HSE06 gives Co1 Si2 W1 Zr1 (I-4m2, #119) ((110)-plane biaxial strain: +3%) (remark: without LO-TO splitting) a highest phonon wavenumber at q = 0 (without LO–TO splitting) of 457 cm-1.
GAM gives As2 Au2 Mg1 Zn1 (P-4m2, #115) (remark: doubtful: it relaxed to a cell whose proportions differ from the given one's by over 8%; without LO-TO splitting) a highest phonon wavenumber at q = 0 (without LO–TO splitting) of 189 cm-1.
r²SCAN+rVV10 gives S2 Sb2 Sn1 Te2 (R3m, #160) (uniaxial strain ε = +1.6% along [1-100]) (remark: without LO-TO splitting) a highest phonon wavenumber at q = 0 (without LO–TO splitting) of 235 cm-1.
PET-OMat-S (machine-learned potential) predicts that FeGeF6 (R-3) (remark: without LO-TO splitting) has a highest phonon wavenumber at q = 0 (without LO–TO splitting) of 601 cm-1.
PBEsol gives Mn2 Sb2 Yb1 (P-3m1, #164) (remark: without LO-TO splitting) a highest phonon wavenumber at q = 0 (without LO–TO splitting) of 229 cm-1.
r2SCAN gives Cr1 La2 Mo1 O8 (C2, #5) (remark: doubtful; without LO-TO splitting) a highest phonon wavenumber at q = 0 (without LO–TO splitting) of 891 cm-1.
PBEsol gives Cu1 Ge2 Pd1 Sr1 (I-4m2, #119) (remark: without LO-TO splitting) a highest phonon wavenumber at q = 0 (without LO–TO splitting) of 214 cm-1.
r2SCAN predicts that Al1 Ti2 W1 (P4/mmm, #123) (remark: without LO-TO splitting) has a highest phonon wavenumber at q = 0 (without LO–TO splitting) of 318 cm-1.
PBEsol gives Li3PS3 (R3m) (remark: without LO-TO splitting) a highest phonon wavenumber at q = 0 (without LO–TO splitting) of 441 cm-1.
rVV10 gives Mo2 S5 Se3 Ti2 (P3m1, #156) ([11-20], [1-100] shear strain component = +3.38%) (remark: without LO-TO splitting) a highest phonon wavenumber at q = 0 (without LO–TO splitting) of 413 cm-1.
PBEsol predicts that Cu2 Ga1 S4 Sc1 (I-4, #82) (remark: without LO-TO splitting) has a highest phonon wavenumber at q = 0 (without LO–TO splitting) of 372 cm-1.
PBEsol gives Al2O3 (Cmc21) (+1% biaxial strain in the (001) plane) (remark: without LO-TO splitting) a highest phonon wavenumber at q = 0 (without LO–TO splitting) of 1023 cm-1. Experiment gives unstrained Al2O3 (corundum, R-3c) a highest zone-centre phonon of 751 cm⁻¹ (ceramic, Raman backscattering).
LDA predicts that germanium monoselenide (R-3m, #166) (remark: without LO-TO splitting) has a highest phonon wavenumber at q = 0 (without LO–TO splitting) of 257 cm-1. When GeSe (gamma, hexagonal layered, P63mc) is measured, the highest zone-centre phonon is 269 cm⁻¹ (Raman spectroscopy).
PBEsol predicts that Al1 B3 N4 (P-4m2, #115) (remark: without LO-TO splitting) has a highest phonon wavenumber at q = 0 (without LO–TO splitting) of 1161 cm-1.
r2SCAN predicts that Ga1 La1 Se2 (Pmn2_1, #31) (remark: without LO-TO splitting) has a highest phonon wavenumber at q = 0 (without LO–TO splitting) of 235 cm-1.
PBEsol predicts that BaCa3Si8 (R32) (remark: without LO-TO splitting) has a highest phonon wavenumber at q = 0 (without LO–TO splitting) of 447 cm-1.
PBEsol predicts that Al1 Cd1 In1 Se4 (I-4, #82) (remark: without LO-TO splitting) has a highest phonon wavenumber at q = 0 (without LO–TO splitting) of 361 cm-1.
EAM (force field) predicts that Al2 Co3 W1 (P4/mmm, #123) ((001)-plane biaxial strain: +0.75%) (remark: doubtful: it relaxed to a cell whose proportions differ from the given one's by over 8%; without LO-TO splitting) has a highest phonon wavenumber at q = 0 (without LO–TO splitting) of 292 cm-1.
PBEsol predicts that Hf1 Hg1 Se2 (R-3m, #166) (remark: without LO-TO splitting) has a highest phonon wavenumber at q = 0 (without LO–TO splitting) of 225 cm-1.
PBEsol gives Ba1 Ca2 O1 P2 Sr1 (I4mm, #107) (uniaxial ε_[001] = +1%, ε⊥ = 0) (remark: without LO-TO splitting) a highest phonon wavenumber at q = 0 (without LO–TO splitting) of 383 cm-1.
r²SCAN+D3(BJ) predicts that AsOF (Pna21) (+3% uniaxial strain along [001], other dimensions held) (remark: without LO-TO splitting) has a highest phonon wavenumber at q = 0 (without LO–TO splitting) of 809 cm-1.
PBEsol gives Hf2 Na2 O5 (C2/m, #12) (uniaxial strain ε = +0.75% along [100]) (remark: without LO-TO splitting) a highest phonon wavenumber at q = 0 (without LO–TO splitting) of 802 cm-1.
PBEsol gives As1 In5 N2 P2 (R3m, #160) ((0001)-plane biaxial strain: +0.8%) (remark: without LO-TO splitting) a highest phonon wavenumber at q = 0 (without LO–TO splitting) of 507 cm-1.
LDA gives Cu2 S1 Se3 Tl2 (C2, #5) (pressurized to 4 GPa) (remark: without LO-TO splitting) a highest phonon wavenumber at q = 0 (without LO–TO splitting) of 348 cm-1.